Q: What does PBEsol give for Ba2SrRuO6 (space group Fm-3m)?
A: The magnetic moment per atom is 0.19 μ_B/atom.

Q: What does WC give for Ge3Sn (space group Fm-3m)?
A: The DOS near E_F (about ±0.2 eV) is 0.593 states/eV per atom.

Task: estimate the HSE06 result for Y2FeAu (space group No. 123) (biaxially strained by -1.5% in the (001) plane).
Answer: calculated band-gap energy 0.00 eV

Experiment gives TiO2 (I41/amd) a volume of 12.01 Å³/atom (diffraction).
Q: What does HSE06 give for anatase TiO2?
A: The volume is 11.3 A^3/atom.

Task: estimate the SOGGA result for MoVSeTe3 (space group No. 156).
Answer: DOS near E_F (about ±0.4 eV) 0.437 states/eV per atom, electron spin polarization in an energy window around E_F -15.47 % and highest spin moment of any atom 0.904 Bohr magnetons

Task: estimate the WC result for CdAuF5 (space group No. 2) (biaxially strained by -2.25% in the (001) plane).
Answer: calculated band-gap energy 2.17 eV

Task: estimate the r2SCAN+SOC result for WC2 (space group R-3m).
Answer: ΔH_f 1.09 eV/atom

Q: What does SCAN give for Rb3TaTe4 (space group No. 217)?
A: The directional harmonic mean hole mass ⟨1/m_h*⟩⁻¹ is 0.844 m_e.

Q: What does LDA give for Ti2AuAl (space group I4/mmm)?
A: The ΔH_f is -0.51 eV/atom.

Task: estimate the LDA result for Li2AuSb (space group No. 216) (+1.5% strain along [110], no Poisson relaxation).
Answer: DOS near E_F (about ±0.2 eV) 0.090 states/eV per atom, strain energy E_s 1.405 meV/atom and uniaxial stress σ (positive in tension) 1.774 GPa

As measured, LiN3 (C2/m) has a density of 1.83 g/cm³ (298 K).
Q: What does PBEsol give for LiN3 (space group No. 166)?
A: The theoretical density is 1.873 g/cm³, the mean nearest-neighbor separation is 1.442 Å, the a-axis lattice constant is 3.244 Å, the cell length c is 14.29 Å and the average nearest-neighbor distance at the 6-coordinate Li site is 2.224 Å.

Q: What does r2SCAN+D3(BJ) give for WZrS4 (space group No. 35)?
A: The theoretical density is 5.511 g/cm³, the mean nearest-neighbor separation is 2.442 Å, the a-axis lattice constant is 3.329 Å, the b-axis lattice constant is 12.42 Å, the cell length c is 5.878 Å and the average nearest-neighbor distance at the 6-coordinate Zr site is 2.549 Å.